Calculations on IrCoCu2Al4 (#35) with PET-OMat-S (machine-learned potential) yield a bulk modulus of 157 GPa. Calculations on Nb2AuC (#166) with PBEsol yield a volume of 14.7 Å³/atom. Calculations on IrNi (P4/mmm) (on the lattice of IrRh) with optB86b-vdW yield a net moment of 0.00 μB/atom. Calculations on Sc2InAl3N6 (#156) with PBEsol yield a static permittivity of 31.4. Calculations on SrPdRuGe2 (#22) with PBEsol yield a lattice constant a of 5.907 Å, a lattice constant b of 5.908 Å, a lattice constant c of 10.80 Å, a density of 7.763 g/cm³, a mean distance to the nearest neighbour of 2.623 Å and a mean distance from Ru to its 4 nearest neighbours of 2.463 Å. Calculations on Y2RuNi3 (#166) with PET-OMat-S (machine-learned potential) yield a lowest optical phonon at the zone centre (negative if imaginary) of 104.1 cm⁻¹. Calculations on tetragonal zirconia with HSE06+BSE yield a binding energy of the lowest direct exciton of 0.453 eV, an energy of the lowest bright exciton of 5.402 eV and a refractive index at 589 nm with excitons of 2.272. In experiments on ZrO2 (tetragonal, P42/nmc), the refractive index is 2.05 (film, visible region, approximate). Calculations on Y2In3Ga3Sb8 (#156) with r2SCAN yield a volume of 34.3 Å³/atom. Calculations on ScIn3GaN5 (#160) with PET-OMat-S (machine-learned potential) yield a lowest optical phonon at the zone centre (negative if imaginary) of 51.93 cm⁻¹, a mean lattice thermal conductivity at 300 K of 40.41 W/(m K), a lattice thermal conductivity across the c axis at 300 K of 49.38 W/(m K), a lattice thermal conductivity along the c axis at 300 K of 22.47 W/(m K) and a mean lattice thermal conductivity at 300 K with a single isotope of each element of 40.95 W/(m K). With HSE06, we obtain for Al4GaN5 (#71) (-3.6% isotropic strain within the (001) plane) a computed band gap of 4.45 eV. Calculations on RhNiAl2 (#8) with r2SCAN yield a density of 6.962 g/cm³, a mean distance to the nearest neighbour of 2.497 Å, a lattice constant a of 8.981 Å, a lattice constant b of 2.858 Å, a lattice constant c of 4.184 Å and a β of the conventional cell of 106.7 °. With SevenNet-l3i5+D3(BJ) (machine-learned potential), we obtain for Cs2SrOsO6 (Fm-3m) a bulk modulus of 70 GPa. Calculations on Rh3ZnGa2 (#123) with LDA yield a density of states within about 0.2 eV of the Fermi level of 0.221 states/eV per atom. With MS-PBEl, we obtain for delta-hafnium nitride a density of states within about 0.2 eV of the Fermi level of 0.296 states/eV per atom, a mean Fermi velocity of 11.11 10⁵ m/s, a Drude plasma energy (mean over directions) of 9.390 eV and a resistivity times mean free path, ρλ (mean over directions) of 6.460 10⁻¹⁶ Ω m². When HfN (Fm-3m) is measured, the plasma energy is 8.09 eV (film, 295 K, Drude-Lorentz fit to published optical spectra). Calculations on Ni3Pd3In2Sn4 (#44) with r2SCAN yield a mean distance from Pd to its 10 nearest neighbours of 2.733 Å. With OFR2, we obtain for Ta2TiVSi4 (#25) an energy of formation of -0.30 eV/atom.